{"compound": "Mg3Y2As4", "space_group": "P-43m", "method": "MACE-MPA-0 (machine-learned potential)", "volume [Å³/atom]": 29.5}
{"compound": "NiSi", "space_group": "Pmmn", "observed": "NiSi (Pnma): volume 12.09 Å³/atom (diffraction)", "method": "DFT-PBEsol", "volume [Å³/atom]": 11.3}
{"compound": "Au1 Br1 Cl1 Na1", "space_group": "R3m", "method": "DFT-r2SCAN", "remark": "doubtful: the gap is so narrow that the bands may be inverted", "hole mass (harmonic mean over directions) [m_e]": 0.170}
{"compound": "magnesite (MgCO3)", "space_group": "R-3c", "system": "+1% biaxial strain in the (0001) plane", "method": "optB88-vdW", "lowest optical phonon at the zone centre (negative if imaginary) [cm⁻¹]": 216.3}
{"compound": "Al2 Ga1 In1 N4", "space_group": "Pm", "method": "DFT-r2SCAN", "hole mass (harmonic mean over directions) [m_e]": 1.047}
{"compound": "Al2 As1 In1 N2", "space_group": "I-4m2", "method": "PBE+D3", "remark": "doubtful: it includes the strain energy of another functional's geometry", "energy of formation [eV/atom]": -0.37}
{"compound": "Ti2SiGeO8", "space_group": "Imm2", "method": "SevenNet-0+D3(BJ) (machine-learned potential)", "energy of formation [eV/atom]": -2.62}
{"compound": "Al3 Ga3 In2 N8", "space_group": "Pm", "system": "(100) in-plane biaxial strain of -1%", "method": "DFT-PBEsol", "remark": "doubtful", "hole mass (harmonic mean over directions) [m_e]": 0.547}
{"compound": "Pb4SSe3", "space_group": "Pmm2", "method": "DFT (LDA)", "volume [Å³/atom]": 26.9}
{"compound": "SrHfC4", "space_group": "C2/m", "method": "RPBE", "remark": "doubtful: it includes the strain energy of another functional's geometry", "energy of formation [eV/atom]": -0.03}
{"compound": "Se8 Ta1 Ti3", "space_group": "P-3m1", "method": "DFT-r2SCAN", "density of states within about 0.4 eV of the Fermi level [states/eV per atom]": 0.321}
{"compound": "Nb1 Ta1 W2", "space_group": "P2/m", "system": "ε_[100] = -1%, uniaxial", "method": "vdW-DF-cx", "density of states within about 0.2 eV of the Fermi level [states/eV per atom]": 0.653}
{"compound": "aluminum nitride", "space_group": "P6_3/mmc", "system": "initial structure: NiAs type", "observed": "AlN (phase not stated): band gap 6.2 eV (298 K, second group's measurement, ±0.1 eV, optical absorption)", "method": "DFT-PBEsol", "computed band gap [eV]": 4.61}
{"compound": "Ge1 Ru2 Si1", "space_group": "P2_1", "observed": "RuSi0.5Ge0.5 (alloy, P213): band gap 0.2 eV (electrical transport)", "method": "GW (G0W0@PBEsol)", "remark": "doubtful: the step to a band edge, which was taken from another method's bands, may not hold here", "computed band gap [eV]": 0.28}
{"compound": "Hf1 O4 Sn1", "space_group": "R-3m", "method": "DFT (LDA)", "computed smallest direct gap [eV]": 2.691}
{"compound": "CaAs2O6", "space_group": "P-31m", "method": "DFT-PBE", "remark": "doubtful", "hole mass (harmonic mean over directions) [m_e]": 3.434}